Crystal & Symmetry & System & Theory & Remark & Result & measured \\
\hline
Cr1 Nb1 S4 & Cmmm & - & DFT (PBEsol) & - & net magnetic moment μ 0.41 μ_B/atom & - \\
In3 Li2 Pb1 Sn2 & Pmmm & +1.5% biaxial strain in the (001) plane, other dimensions held & DFT (PBE) & - & mean NN distance 3.265 Å; minimum first-shell distance around Pb 3.320 Å; longest Pb–neighbour distance in the first coordination sphere 3.381 Å & - \\
Mo1 S4 Ta1 & Cm & +0.75% biaxial strain in the (100) plane & PBE+D3(BJ) & - & volume 18.0 Å³ per atom & - \\
ordered AlP$_{0.5}$As$_{0.5}$ & Cc & - & GFN1-xTB (tight binding) & - & volume 21.4 Å³ per atom & - \\
ordered TaGe$_{0.5}$Si$_{1.5}$ & C2 & - & DFT (PBE) & - & average DOS within approximately ±0.2 eV of the Fermi level 0.328 states/eV per atom & - \\
B1 Ba2 Cl17 Zr6 & I4/m & +1.2% biaxial strain in the (110) plane & DFT (PBEsol) & - & electron effective mass 1.69 m_e & - \\
Mo1 Nb1 O5 & Amm2 & - & vdW-DF-C09 & - & net magnetic moment μ 0.05 μ_B/atom & - \\
α-sodium metaaluminate & - & - & DFT (PBE) & - & electron effective mass 0.38 m_e & - \\
wurtzite magnesium telluride & - & -1.5% biaxial strain in the (0001) plane & HSE06@PBE & - & computed lowest direct bandgap 3.146 eV & unstrained MgTe (β, wurtzite, P63mc): band gap = 3.49 eV (direct) \\
ordered SnS$_{1.5}$Se$_{0.5}$ & P3m1 & -3.6% biaxial strain in the (0001) plane, other dimensions held & PBE+D3(BJ) & - & mean NN distance 2.573 Å; minimum first-shell distance around S 2.553 Å; longest S–neighbour distance in the first coordination sphere 2.560 Å & - \\
Al1 Bi1 In1 P1 & R3m & - & DFT (PBE) & doubtful: it includes the strain energy of another functional's geometry & ΔE$_{f}$ -0.01 eV/atom & - \\
Ti4Pt3NiGe4 & R3m & +1.5% biaxial strain in the (0001) plane & DFT (PBEsol) & doubtful & electron effective mass 2.41 m_e & - \\
As2 Bi1 Sb1 Se3 Te3 & - & nanosheet & rev-vdW-DF2 & - & computed lowest direct bandgap 0.803 eV & - \\
ordered K$_{0.5}$Li$_{0.5}$NbO$_{3}$ & R32 & at 16 GPa & HSE06@PBE & - & computed lowest direct bandgap 4.099 eV & - \\
ordered EuTe$_{0.5}$Se$_{0.5}$ & R-3m & - & DFT (PBE) & - & avg. Fermi velocity v$_{F}$ 1.411 10⁵ m/s; largest on-site spin moment 6.607 μ_B & - \\
Ba2ZrTiO6 & P4/mmm & - & DFT (PBEsol) & - & hole conductivity effective mass (directional harmonic mean) 1.222 m_e & - \\
L12 TaRh3 & Pm-3m & - & DFT (PBEsol) & - & average DOS within approximately ±0.2 eV of the Fermi level 0.522 states/eV per atom; avg. Fermi velocity v$_{F}$ 5.349 10⁵ m/s & - \\
Mo1 N2 Ti1 & Pmm2 & - & DFT (PBE) & doubtful & average DOS within approximately ±0.2 eV of the Fermi level 0.082 states/eV per atom & - \\
ordered Hf$_{0.2}$Zr$_{0.6}$Ti$_{0.2}$N & Cm & +2.4% uniaxial strain along [001] & DFT (r2SCAN) & - & average DOS within approximately ±0.2 eV of the Fermi level 0.365 states/eV per atom; total energy per atom referenced to zero strain 6.758 meV per atom; applied uniaxial stress (σ > 0 for tension) 8.010 GPa & - \\
Ge6 Pb1 Sn1 & Pm & - & DFT (PBE) & doubtful & average DOS within approximately ±0.2 eV of the Fermi level 0.105 states/eV per atom & - \\
Sr2ZrNbO6 & P4/mmm & at 8 GPa & DFT (r2SCAN) & - & unit cell dimension a 4.037 Å; cell parameter along the c axis 8.088 Å; ρ 5.737 g/cm^3; mean NN distance 2.174 Å; minimum first-shell distance around O 1.983 Å; longest O–neighbour distance in the first coordination sphere 2.061 Å & - \\
Ge2 O1 Se1 Zr2 & P4mm & - & DFT (PBE) & - & ρ 6.714 g/cm^3; mean NN distance 2.575 Å; unit cell dimension a 3.492 Å; cell parameter along the c axis 8.572 Å; average nearest-neighbor distance at the 5-coordinate Se site 2.770 Å & - \\
Fe5 Mn1 Se6 & P-3m1 & - & DFT-LDA & - & net magnetic moment μ 0.20 μ_B/atom & - \\
epsilon-indium(II) selenide & P-6m2 & - & DFT-LDA & without LO-TO splitting & highest Γ-point phonon frequency 234 cm^-1 & highest zone-centre phonon = 226 cm⁻¹ (Raman scattering) \\
Ag1 In1 S1 & Pmmm & at 15 GPa & DFT (PBEsol) & - & volume 19.5 Å³ per atom & - \\
ordered Cd$_{0.5}$Zn$_{0.5}$Cl$_{2}$ & C2/m & - & PBE+D3(BJ) & - & computed E$_{g}$ 3.65 eV & - \\
C6 Si5 Zr1 & P3m1 & - & DFT (PBEsol) & - & ΔE$_{f}$ -0.13 eV/atom & - \\
TiBiFe2O6 & R3 & -2% biaxial strain in the (0001) plane & DFT (PBEsol) & - & average DOS within approximately ±0.2 eV of the Fermi level 0.770 states/eV per atom; DOS spin polarization near E$_{F}$ 11.89 %; largest on-site spin moment 3.519 μ_B; total energy per atom referenced to zero strain 7.214 meV per atom; ⟨σ$_{∥}$⟩ (tension positive) -5.072 GPa & - \\
Co1 Cu1 Si2 & Pmn2$_{1}$ & - & PET-OMat-S (machine-learned potential) & doubtful: it relaxed to a cell whose proportions differ from the given one's by over 8% & G$_{VRH}$ 42.58 GPa; polycrystalline Young's modulus (Hill) 116.0 GPa & - \\
Pt1 Ru3 & R-3m & -3% uniaxial strain along [1-100] & DFT (PBEsol) & - & volume 13.6 Å³ per atom & - \\
Al2 Nb1 & P6/mmm & - & DFT (PBE) & doubtful: it includes the strain energy of another functional's geometry & ΔE$_{f}$ -0.23 eV/atom & - \\
Mo1 Nb1 S1 Se3 & P3m1 & - & PBE+D3(BJ) & - & ΔE$_{f}$ -0.82 eV/atom & - \\